Calculated properties

crystal & space group & case & experiment & functional & remark & result \\
\hline
Y₃Ni₄P₄ & Immm, No. 71 & (017) slab & - & RPBE & on (017), N next to Y, H to Ni and Y & barrier to splitting gaseous NH3 in RPBE 0.15 eV; barrier to splitting adsorbed NH3 in RPBE 0.95 eV; transition-state energy for splitting NH3 in RPBE 0.151 eV \\
Y₄Al₃Si & Imm2, No. 44 & - & - & r²SCAN & the magnetic order is undecided & net moment 0.00 μB per atom \\
CoMnAs₂O₆ & C2/c, No. 15 & - & - & r2SCAN+U & - & bulk modulus 61 GPa \\
calcium selenogallate & Fddd, No. 70 & - & volume = 25.00 Å³/atom (diffraction) & HSE & - & volume 25.6 Å³ per atom \\
La16Si23CO72 & Cm & - & - & r²SCAN & - & density 4.17 g/cm³; energy above competing phases 59 meV/atom; cohesive energy 6.71 eV/atom \\
MgZr₄N₅ & I4/m, No. 87 & (001) slab & - & r²SCAN & - & adsorption energy of whole H2 in r2SCAN -0.11 eV \\
ordered Pb₃Zr₀.₁₂₅Ti₀.₈₇₅O₅ & P1, No. 1 & - & - & r2SCANh & - & energy of formation -1.93 eV per atom \\
zircon-type yttrium arsenate & I4₁/amd, No. 141 & (100) slab & - & r²SCAN & - & surface energy 0.71 J/m² \\
Zn₂ScSbO₆ & R3, No. 146 & - & - & r²SCAN & - & density 5.89 g/cm³; energy above competing phases 8 meV/atom; cohesive energy 4.84 eV/atom \\
C₅H₃NI₂ & Fmm2, No. 42 & - & - & r2SCAN+rVV10 & - & density 3.16 g/cm³; energy above competing phases 356 meV/atom; cohesive energy 4.70 eV/atom \\
Li2Au4In3 & C2/m & (310) surface & - & r²SCAN & - & work function 4.12 eV \\
Nb2W3Mo4 & P-3m1 & (11-21) surface & - & r²SCAN & - & work function 4.16 eV \\
NaV3O7 & Pnma & - & - & r2SCANh & - & volume 12.5 Å³ per atom \\
V₃C₂ & Cmcm, No. 63 & (130) slab & - & r2SCAN+rVV10 & - & surface energy 2.82 J/m² \\
MnSnI₄ & P2/c, No. 13 & - & - & r2SCAN+U+rVV10 & - & volume 37.6 Å³ per atom \\
LaFeTeO₆ & P-31c, No. 163 & (10-12) slab & - & r2SCAN+U & - & adsorption energy of NH3 on a metal or metalloid ion -1.24 eV \\
CuMnVO₄ & Cmcm, No. 63 & - & - & r2SCAN+U & - & shear modulus 42 GPa; Young's modulus 114 GPa \\
gupeiite (triiron silicide) & - & - & density = 7.25 g/cm³ (D0_3, from lattice parameters) & r²SCAN & - & density 7.31 g/cm³; energy above competing phases 15 meV/atom; cohesive energy 4.87 eV/atom; states at Fermi level 0.69 per eV per atom \\
AgCd₂GaTe₂S₂ & Cm, No. 8 & - & - & r2SCAN+rVV10 & - & bulk modulus 36 GPa \\
Sc3Ge4 & Cmcm & - & - & r2SCAN+rVV10 & - & volume 18.8 Å³ per atom \\
CuZr12Sn3O32 & I-43m & - & - & r²SCAN & - & density 6.27 g/cm³; energy above competing phases 85 meV/atom; cohesive energy 6.71 eV/atom \\
ordered Mg₀.₂Cd₀.₈O & I-4, No. 82 & (211) slab & - & r²SCAN & - & surface energy 1.25 J/m² \\
Cs₃HTe₂ & P2₁/c, No. 14 & (130) slab & - & r2SCAN+rVV10 & - & surface energy 0.25 J/m² \\
ZrTi₂Ge & P4₂/n, No. 86 & - & - & r2SCAN+rVV10 & - & density 5.87 g/cm³; energy above competing phases 121 meV/atom; cohesive energy 5.49 eV/atom; states at Fermi level 0.57 per eV per atom \\
Hf₃GeC₂ & P6₃/mmc, No. 194 & - & - & r²SCAN & - & bulk modulus 185 GPa \\
Mg2AsN3 & Cmc21 & - & - & HSE & - & calculated least direct gap 4.29 eV; density 3.85 g/cm³; energy above competing phases -87 meV/atom \\
thallium calcium bromide & Cmcm, No. 63 & - & - & r2SCAN+rVV10 & - & volume 31.7 Å³ per atom \\
ordered AgIn₀.₅Ga₀.₅TeSe & C2, No. 5 & (110) slab & - & HSE06, as a correction to r2SCAN+rVV10 & - & ionisation energy by HSE06 5.66 eV; electron affinity by HSE06 at the most stable face 4.42 eV \\
LiIn₅O₈ & F-43m, No. 216 & (100) slab & - & r2SCAN+rVV10 & may be polar & surface energy 1.15 J/m² \\
CuCrZrS₄ & Imma, No. 74 & - & - & r²SCAN & - & density 4.22 g/cm³; energy above competing phases -25 meV/atom; cohesive energy 4.80 eV/atom \\
LaNi₂AsO₆ & P1, No. 1 & (110) slab & - & r2SCAN+U+rVV10 & - & surface energy 1.21 J/m² \\
CdAsP & I2₁2₁2₁, No. 24 & - & - & an optimally tuned hybrid (PBE-based, with a spin-orbit correction) & - & calculated excess of the least direct gap over the band gap, by the optimally tuned hybrid 0.61 eV \\